DFT results

Calculations on tetragonal HfTi5W2Zn4 (I4/mmm) with PET-OMat-S (machine-learned potential) yield an arithmetic mean of the Voigt and Reuss shear moduli of 50.33 GPa, a VRH Young's modulus of 133.1 GPa, a stiffness matrix element C11 of 224.8 GPa, a stiffness matrix element C12 of 66.46 GPa, a stiffness matrix element C13 of 97.45 GPa and a stiffness matrix element C33 of 155.2 GPa.

Calculations on tetragonal copper aluminum diselenide (P4_2/m) with DD-r2SCANH yield a computed band gap Eg of 4.2 eV. In the lab, CuAlSe2 (I-42d) shows a band gap of 2.61 eV (diffuse reflectance).

Calculations on orthorhombic Y2S2BrI (Pmm2) with LDA yield a computed smallest direct gap of 2.361 eV.

With TPSSh, we obtain for monoclinic InGaSTe2 (Cc) a computed smallest direct gap of 2.021 eV.

Calculations on orthorhombic TaVIr2O8 (Immm) (biaxially strained by +1% in the (001) plane) with HISS yield a density of states within about 0.4 eV of the Fermi energy of 0.101 states/eV per atom, a maximum local spin moment of 1.029 μ_B, a strain energy per atom of 5.119 meV per atom and a ⟨σ∥⟩ (tension positive) of 7.550 GPa.

Calculations on tetragonal K2CdSnS4 (I-42m) (at 3 GPa) with PBEsol yield a computed smallest direct gap of 2.250 eV.

Calculations on triclinic LuMoO4Br (P-1) with HSE06 yield a cell volume per atom of 17 Å³ per atom.

Calculations on Cd2SnPbSb4 (I-4) with HSE06 yield an energy of mixing ΔE_mix (reference states: CdSnSb2 and CdPbSb2, both in space group I-42d) of 0.197 meV per atom.

With N12, we obtain for tetragonal EuPdGe3 (I4mm) (remark: doubtful) a density of states within about 0.2 eV of the Fermi energy of 0.486 states/eV per atom and a spin polarisation near the Fermi level of 28.04 %.

With r2SCAN+rVV10, we obtain for gamma-cesium lead iodide (Pnma) (-1.6% axial strain in the [100] direction) a cell volume per atom of 44 Å³ per atom. When unstrained CsPbI3 (Pnma) is measured, the volume is 44.39 Å³/atom (293 K, diffraction).

Calculations on CdZn3SeTe3 (Amm2) (+1% biaxial strain in the (010) plane) with LDA yield a strain energy per atom of 1.674 meV per atom and a ⟨σ∥⟩ (tension positive) of 0.981 GPa.

Calculations on cubic Ba2GaTaO6 (Fm-3m) with r2SCAN+D3(BJ)-ATM (remark: doubtful) yield an orientationally averaged effective hole mass (harmonic average) of 1.308 m₀.

With r2SCAN, we obtain for Lu2SbO2 (I4/mmm) (on the lattice of La2SbO2) a ρλ along the c-axis of 28690 10⁻¹⁶ Ω m².

Calculations on cubic Ti6In2N (Fm-3m) with rev-vdW-DF2 yield a cell volume per atom of 16 Å³ per atom.

With LDA, we obtain for cubic HgGa7 (Fm-3m) a density of states within about 0.2 eV of the Fermi energy of 0.381 states/eV per atom.

With r2SCAN, we obtain for monoclinic tungsten diphosphide a calculated density of 9.252 g/cc, a ⟨dNN⟩ of 2.384 Å, a unit cell dimension a of 8.481 Å, a b of 3.192 Å, a lattice parameter c of 7.472 Å and a lattice angle β of the conventional cell of 119.3 deg. As measured, WP2 (C2/m) has a density of 9.3 g/cm³ (α) and a = 8.49, b = 3.162, c = 7.456 Å (alpha, monoclinic OsGe2-type, single crystal, single-crystal X-ray diffraction, on the paper's own axes).

With r2SCAN, we obtain for rhombohedral ordered Ge0.5Si0.5C (R3m) (shear strain of +3.6% between the [1-100] and [0001] directions) a strain energy per atom of 5.570 meV per atom and a shearing stress of 4.239 GPa.

Calculations on tetragonal In2ScTi5Ag4 (I4/mmm) with SevenNet-0 (machine-learned potential) yield an E_form of -0.1 eV atom⁻¹.

With SevenNet-l3i5+D3(BJ) (machine-learned potential), we obtain for monoclinic KSnFI2 (P2_1/m) ((001)-plane biaxial strain: +3%, cell clamped out of plane) (remark: doubtful: it relaxed to a cell whose proportions differ from the given one's by over 8%; without LO-TO splitting) a highest phonon wavenumber at q = 0 (without LO–TO splitting) of 329 cm-1.

Calculations on orthorhombic Hf2PtAu (Cmmm) with revTPSS (remark: doubtful: it includes the strain energy of another functional's geometry) yield an E_form of -0.7 eV atom⁻¹.

With r2SCAN, we obtain for Ba2HfO4 (I4/mmm) (remark: doubtful: two programs disagree under PBEsol) a unit cell dimension a of 4.153 Å.

With r2SCAN+rVV10, we obtain for orthorhombic Ga3AlAs2Bi2 (Cmm2) a density of states within about 0.2 eV of the Fermi energy of 0.016 states/eV per atom.

Calculations on trigonal Ti5MoC3N3 (P3m1) with HISS yield a density of states within about 0.4 eV of the Fermi energy of 0.240 states/eV per atom.

With MS1, we obtain for tetragonal NiRh2Ga3 (P4/mmm) an E_form of -0.6 eV atom⁻¹.